formula & symmetry & case & experiment & functional & remark & result \\
\hline
tetragonal Ti₂V₂TaSi₁₀ & I4/mmm, No. 139 & - & - & MACE-MPA-0 (machine-learned potential) & - & elastic modulus C44 130.3 GPa; Poisson's ratio (Voigt–Reuss–Hill average) 0.279 \\
cubic Mn₃Si & Pm3̄m, No. 221 & on the lattice of Mn3Ge & - & DFT-PBEsol & - & mean density of states in a window of roughly ±0.2 eV centred on E_F 1.089 states/eV per atom; mean Fermi velocity ⟨v_F⟩ 1.837 10⁵ m/s; spin polarization ratio near the Fermi energy 61.22 %; shear modulus (VRH average) 64.42 GPa; VRH Young's modulus 173.5 GPa; elastic modulus C11 213.9 GPa \\
triclinic GaAl₂Zn₃Au₃Hf₃ & P1̄, No. 2 & - & - & DFT-PBEsol & - & average volume per atom 16.6 Å³ per atom \\
monoclinic C₂H₇ClN₄O₅ & P2₁/c, No. 14 & at 4 GPa & - & DFT (LDA) & - & average volume per atom 7.7 Å³ per atom \\
hexagonal HfIn₂CdO₆ & P6̄m2, No. 187 & - & - & DFT-PBEsol & - & 589 nm reflectivity 14.77 %; refractive index at 589 nm 2.205; absorption index k at 589 nm 0.275; refractive index at 193 nm 2.163; absorption index k at 193 nm 0.879 \\
rhombohedral CdGeCl₆ & R3̄, No. 148 & - & - & hybrid DFT (HSE06) & - & bulk elastic modulus 27 GPa \\
tetragonal SiC & I4̄, No. 82 & - & SiC (R3m): volume 10.34 Å³/atom (diffraction) & DFT (r2SCAN) & - & average volume per atom 10.8 Å³ per atom \\
NaClF & I4/mmm & +0.8% biaxial strain in the (110) plane & - & SCAN0 & - & theoretical min. direct gap 4.782 eV \\
tetragonal Mo₂B & I4/mcm, No. 140 & -1.5% biaxial strain in the (100) plane & - & mBEEF & doubtful: the k-mesh, or the interpolation on it, may be too coarse & mean density of states in a window of roughly ±0.2 eV centred on E_F 0.654 states/eV per atom \\
Hf4Pt3Ag & Pm & - & - & SevenNet-0 (machine-learned potential) & - & average volume per atom 19.3 Å³ per atom \\
Rb2LiAuH6 & I4/mmm & +0.5% uniaxial strain along [100] & - & hybrid DFT (HSE06) & doubtful & direction-averaged hole mass m_h (harmonic mean) 0.863 m_e \\
hexagonal HfRu₆Ge₄ & P6̄m2, No. 187 & - & - & DFT-PBEsol & without LO-TO splitting & highest optical phonon frequency at Γ 320 cm⁻¹ \\
triclinic MoCuSe₄ & P1̄, No. 2 & - & - & hybrid DFT (HSE06) & - & mean density of states in a window of roughly ±0.4 eV centred on E_F 0.373 states/eV per atom \\
MgHfPtZn & P42/mmc & +3.6% biaxial strain in the (001) plane, other dimensions held & - & DFT (r2SCAN) & - & mean density of states in a window of roughly ±0.2 eV centred on E_F 0.451 states/eV per atom; strain energy E_s 35.54 meV/atom; mean in-plane normal stress in the tension-positive convention 8.496 GPa \\
orthorhombic Sn₃Au₁₂Sb & Fmm2, No. 42 & - & - & DFT (r2SCAN) & doubtful: it includes the strain energy of another functional's geometry & E_f 0.02 eV per atom \\
tetragonal Al₂CuNiIr₂ & P4mm, No. 99 & -1.2% uniaxial strain along [110] & - & MACE-MPA-0 (machine-learned potential) & - & average volume per atom 12.9 Å³ per atom \\
monoclinic NiCo₂IrGe₄ & Pm, No. 6 & - & - & DFT (LDA) & - & mean density of states in a window of roughly ±0.2 eV centred on E_F 0.468 states/eV per atom \\
trigonal BiZnSrH & P3m1, No. 156 & - & - & optPBE-vdW & - & lowest optical-branch frequency at the BZ center (negative for an imaginary mode) 89.60 cm⁻¹ \\
tetragonal AlAuV₂ & I4/mmm, No. 139 & - & - & hybrid DFT (HSE06) & - & mean density of states in a window of roughly ±0.2 eV centred on E_F 0.391 states/eV per atom \\
orthorhombic ZnCu₂Pt₆ & Fmmm, No. 69 & on the lattice of Au6Cu2Zn & - & DFT (r2SCAN) & - & mean density of states in a window of roughly ±0.2 eV centred on E_F 0.976 states/eV per atom; shear modulus (VRH average) 37.39 GPa; VRH Young's modulus 101.8 GPa; Poisson's ratio (Voigt–Reuss–Hill average) 0.361; polycrystalline longitudinal elastic wave velocity v_l 3.288 km/s; isotropic aggregate V_S 1.532 km/s \\
ScZrRuIn & P4mm & - & - & PET-MAD-S 1.6 (machine-learned potential) & - & elastic modulus C44 41.54 GPa; Poisson's ratio (Voigt–Reuss–Hill average) 0.297; polycrystalline longitudinal elastic wave velocity v_l 4.215 km/s; isotropic aggregate V_S 2.266 km/s; Debye temperature derived from elastic moduli 278.0 K \\
rhombohedral TiHf₃Se₈ & R3̄m, No. 166 & - & - & DFT-PBEsol & doubtful: it includes the strain energy of another functional's geometry & E_f -1.26 eV per atom \\
tetragonal Pt₂BaB₂ & I4/mmm, No. 139 & - & - & PET-OMat-S (machine-learned potential) & - & bulk elastic modulus 101 GPa \\
cubic perovskite VBaO₃ & - & - & - & DFT-PBEsol & doubtful & average volume per atom 12.0 Å³ per atom \\
C2H8N4O3 & P21/c & at 0.5 GPa & - & HSE06+D3(BJ) & doubtful & direction-averaged hole mass m_h (harmonic mean) 5.377 m_e \\
monoclinic NbHfSe₃Te & Pm, No. 6 & - & - & rVV10 & - & mean density of states in a window of roughly ±0.4 eV centred on E_F 0.525 states/eV per atom \\
tetragonal Mo₅W₂ & I4/mmm, No. 139 & - & - & DFT (r2SCAN) & - & average volume per atom 15.7 Å³ per atom \\
TiPt8 & I4/mmm & -0.5% uniaxial strain along [001] & - & DFT (r2SCAN) & - & mean density of states in a window of roughly ±0.2 eV centred on E_F 0.891 states/eV per atom; strain energy E_s 0.192 meV/atom; uniaxial stress σ (positive in tension) -0.809 GPa \\
triclinic Pb₄H₆Cl₁₀Si₄ & P1̄, No. 2 & at 4.5 GPa & - & rVV10 & without LO-TO splitting & highest optical phonon frequency at Γ 1765 cm⁻¹ \\
monoclinic Fe₃Mn & P2/m, No. 10 & - & - & DFT (r2SCAN) & - & net magnetic moment μ 1.93 Bohr magnetons per atom \\
bcc Pd & - & - & - & DFT-PBEsol & - & mean density of states in a window of roughly ±0.2 eV centred on E_F 1.245 states/eV per atom; mean Fermi velocity ⟨v_F⟩ 4.904 10⁵ m/s \\
rhombohedral Sc₅C & R3̄m, No. 166 & - & - & TM & doubtful: it includes the strain energy of another functional's geometry & E_f -0.21 eV per atom \\